Simulation summary

intermetallic AuZn3 in Pm-3m, No. 221 (lattice fixed to that of AuCu3) was studied in WC, where its density of states within about 0.2 eV of the Fermi level equals 0.202 states/eV per atom.

Within DFT-PBE, Al1 B1 Ga2 N4 in Pm, No. 6 is found to have a volume of 9.9 Å³/atom.

the strontium niobium tin oxide Sr2NbSnO6 in P4/mmm, No. 123 was studied in SevenNet-l3i5 (machine-learned potential), where its bulk modulus equals 148 GPa.

Within vdW-DF-cx, intermetallic HfCu3 in P63/mmc, No. 194 (remark: doubtful: it includes the strain energy of another functional's geometry) is found to have an energy of formation of 0.04 eV/atom.

In the lab, NaCoO2 (R-3m) shows a = 2.889, c = 15.609 Å (O3 three-layer trigonal, single crystal, hexagonal setting, single-crystal diffraction). Within DFT-r2SCAN, α-NaCoO2 is found to have a lattice constant a of 2.884 Å, a lattice constant c of 15.45 Å, a density of 5.099 g/cm³ and a mean distance to the nearest neighbour of 2.027 Å.

Within DFT-r2SCAN, Al2PAs in P3m1 is found to have a volume of 21.7 Å³/atom.

Within PET-OMat-S (machine-learned potential), the hafnium tantalum niobium nitride HfTaNb2N4 in Pmm2, No. 25 ((001)-plane biaxial strain: -1.5%) is found to have a volume of 10.8 Å³/atom.

GeSi2 in P-3m1 (-2.4% biaxial strain in the (0001) plane) was studied in DFT-PBEsol, where its lattice constant a equals 3.808 Å, its lattice constant c equals 9.663 Å, its density equals 3.526 g/cm³, its mean distance to the nearest neighbour equals 2.353 Å, its shortest distance from Ge to its first shell of neighbours equals 2.383 Å and its longest distance from Ge to its first shell of neighbours equals 2.397 Å.

the niobium tungsten selenide NbWSe4 in P-6m2, No. 187 was studied in DFT (LDA), where its volume equals 20.3 Å³/atom.

Al4P2BiSb in Pmm2 (+2.4% uniaxial strain along [010]) was studied in DFT-PBEsol, where its lattice constant a equals 4.131 Å, its lattice constant b equals 8.465 Å, its lattice constant c equals 5.792 Å, its density equals 4.104 g/cm³, its mean distance to the nearest neighbour equals 2.491 Å and its shortest distance from Bi to its first shell of neighbours equals 2.671 Å.

Within MACE-MPA-0 (machine-learned potential), intermetallic Fe3Co2Ni in P4/mmm, No. 123 is found to have a bulk modulus of 191 GPa.

Within DFT-PBEsol, NaCl-type SnSe (under uniaxial strain of -0.75% in the [001] direction) is found to have an energy relative to the unstrained cell of 0.789 meV/atom and a uniaxial stress, positive in tension of -1.147 GPa.

Within LAK, Ni2 O1 S1 in P-6m2, No. 187 (under 10 GPa pressure) is found to have a density of states within about 0.2 eV of the Fermi level of 0.549 states/eV per atom and a mean Fermi velocity of 2.494 10⁵ m/s.

the indium scandium manganese oxide InScMn2O6 in P-3m1, No. 164 ((0001)-layered antiferromagnetic order) was studied in DFT-PBEsol, where its calculated band gap equals 0.00 eV.

In experiments on unstrained SiC (R3m), the volume is 10.33 Å³/atom (diffraction). 4H-SiC (under uniaxial strain of +2% in the [0001] direction) was studied in GFN1-xTB (tight binding), where its volume equals 11.5 Å³/atom.

intermetallic TiIn in P4/mmm, No. 123 (ε = +1.5% along [100], all other strain components zero) was studied in DFT-PBE, where its density of states within about 0.2 eV of the Fermi level equals 0.850 states/eV per atom, its mean Fermi velocity equals 3.544 10⁵ m/s, its energy relative to the unstrained cell equals 2.318 meV/atom and its uniaxial stress, positive in tension equals 2.444 GPa.

Within GFN1-xTB (tight binding), ordered Ga0.8Al0.2P0.8As0.2 in Imm2, No. 44 ((001)-plane biaxial strain: -1.6%) is found to have an energy relative to the unstrained cell of 3.769 meV/atom and a mean in-plane stress, positive in tension of -1.724 GPa.

Co3Ni3Cd2C2 in P4mm was studied in TPSS, where its net moment equals 0.19 μB/atom.

Within MACE-MPA-0 (machine-learned potential), ordered ScIn0.5Ga0.5O3 in R3, No. 146 (ordered R3 structure with 75% unlike-atom pairs) is found to have a volume of 11.8 Å³/atom.

Within DFT (LDA), intermetallic TiNi5 in F-43m, No. 216 (remark: without LO-TO splitting) is found to have a top optical phonon of 480 cm-1.

Within MACE-MPA-0 (machine-learned potential), 2H-CuInO2 in P63/mmc, No. 194 is found to have a bulk modulus of 109 GPa.

Within DFT-PBE, the sodium copper oxide NaCu3O2 in R-3m, No. 166 (lattice fixed to that of InCu3O2) is found to have a calculated smallest direct gap of 1.497 eV.

ordered RuSn0.25Si0.75 in R3, No. 146 was studied in DFT-PBEsol, where its density equals 9.022 g/cm³, its mean distance to the nearest neighbour equals 2.435 Å, its lattice constant a equals 6.717 Å, its lattice constant c equals 8.582 Å and its mean distance from the Sn site to its 13 nearest neighbours equals 2.802 Å.

Within PET-OMat-S+D3(BJ) (machine-learned potential), Cl1 In1 Li1 N1 in R3m, No. 160 is found to have a lowest optical phonon at the zone centre (negative if imaginary) of 38.53 cm⁻¹.

Within PET-OMat-S (machine-learned potential), C1 Ge1 Sn2 in I212121, No. 24 is found to have a volume of 21.9 Å³/atom.

Ge1 Li2 Mo1 O6 in R-3, No. 148 (under 2 GPa pressure) was studied in DFT-r2SCAN, where its lattice constant a equals 4.990 Å, its lattice constant c equals 13.04 Å, its density equals 4.935 g/cm³, its mean distance to the nearest neighbour equals 1.897 Å, its shortest distance from Mo to its first shell of neighbours equals 1.908 Å and its longest distance from Mo to its first shell of neighbours equals 1.908 Å.

Within DFT-PBE, MgZn2N2 in P-3m1 is found to have a lattice constant a of 3.342 Å, a lattice constant c of 5.826 Å, a density of 5.394 g/cm³ and a mean distance to the nearest neighbour of 2.104 Å.

Pt3Fe5 in P4mm (at 12 GPa) was studied in DFT-r2SCAN, where its net moment equals 1.89 μB/atom.

intermetallic TiTaCo6 in P4/mmm, No. 123 (under uniaxial strain of -1.5% in the [100] direction) was studied in DFT-PBE, where its density of states within about 0.2 eV of the Fermi level equals 1.089 states/eV per atom.

Within DFT-PBE, intermetallic Dy5Ni2Bi in I4/mcm, No. 140 is found to have a lattice constant a of 7.693 Å and a lattice constant c of 13.50 Å.

As measured, unstrained In1 Sb1 Se3 (α, orthorhombic) has a density of 6.07 g/cm³. In1 Sb1 Se3 in R3m, No. 160 ((0001)-plane biaxial strain: +0.75%) was studied in r2SCAN+D3(BJ), where its lattice constant a equals 4.031 Å, its lattice constant c equals 28.19 Å, its density equals 5.946 g/cm³, its mean distance to the nearest neighbour equals 2.763 Å, its shortest distance from In to its first shell of neighbours equals 2.672 Å and its longest distance from In to its first shell of neighbours equals 2.920 Å.

O1 Sb2 Si2 in I4/mmm, No. 139 was studied in DFT-PBE, where its density of states within about 0.2 eV of the Fermi level equals 0.360 states/eV per atom.